DFT results

Task: estimate the PBE result for GeTi$_3$O$_8$ in #47 (remark: doubtful).
Answer: calculated smallest direct gap 1.358 eV

Task: estimate the PBE result for Al$_2$BiLaO$_6$ in #155.
Answer: hole eff. mass (directional harmonic avg.) 1.620 m₀

Q: What does PBEsol give for In$_5$P$_3$Bi$_2$ in #119?
A: The formation energy from the elements is -0.03 eV per atom.

Task: estimate the rigid-ion Morse (force field) result for SrMgTi2O6 in I-42m.
Answer: V/N 11.3 Å³/atom

Task: estimate the PBEsol result for 4H-silicon carbide (initialized in form 1 of P63mc).
Answer: calculated smallest direct gap 3.238 eV
Measurements on SiC (cubic, F-43m) find a smallest direct gap of 6.0 eV (300 K).

Q: What does PBEsol give for LiLaCdAs2 in Pmmm (at 5 GPa)?
A: The V/N is 19.7 Å³/atom.

Q: What does r²SCAN give for Al$_2$CuNi in #123?
A: The V/N is 12.3 Å³/atom.

Q: What does PBEsol give for Mo$_5$W in #10 (under uniaxial strain of -0.5% in the [100] direction)?
A: The density of states within about 0.2 eV of the Fermi energy is 0.589 states/eV per atom and the stress along the uniaxial loading direction (positive for tension) is -1.466 GPa.

Q: What does PBEsol give for sodium hexafluoroyttrate in #225?
A: The electron band mass is 0.60 m₀.

Task: estimate the PET-OMat-S (machine-learned potential) result for Al$_2$Ga$_3$In$_3$N$_8$ in #156.
Answer: formation energy from the elements -0.46 eV per atom

Q: What does PBEsol give for TiWO$_4$ in #119 (5 GPa)?
A: The lattice constant a is 3.882 Å, the length of lattice vector c is 8.381 Å, the crystal density is 7.776 g/cm³ and the average distance from each atom to its closest neighbor is 1.941 Å.

Q: What does r²SCAN give for a sheet of V2O5 (+1.5% biaxial strain in its plane)?
A: The ionisation energy is 9.10 eV.

Task: estimate the PBE result for CrNbO4 in Cmmm (spins alternating (010) planes).
Answer: crystal density 5.255 g/cm³ and average distance from each atom to its closest neighbor 1.994 Å

Q: What does PBEsol give for Bi4NO4Br in C2/m?
A: The V/N is 17.9 Å³/atom.

Q: What does LDA give for rock-salt niobium mononitride?
A: The V/N is 10.3 Å³/atom.
Measurements on it find a volume of 10.57 Å³/atom (diffraction).

Task: estimate the PET-OMAD-S (machine-learned potential) result for Zn6AlBi in R-3m.
Answer: V/N 17.5 Å³/atom